How well do first-principles methods describe C7H4OBr2 (P21/m)?

### Volume
| source | value | notes |
|---|---|---|
| r²SCAN+D3(BJ) | 12.68 Å³/atom | calculated |
| r²SCAN+rVV10 | 12.47 Å³/atom | calculated |
| HSE06+D3 | 13.34 Å³/atom | calculated |
| HSE06+D3(BJ) | 12.85 Å³/atom | calculated |
| PET-MAD-S 1.6+D3(BJ) (machine-learned potential) | 12.7 Å³/atom | calculated |
| rVV10 | 12.61 Å³/atom | calculated |
| experiment | 12.96 Å³/atom | 123 K, diffraction |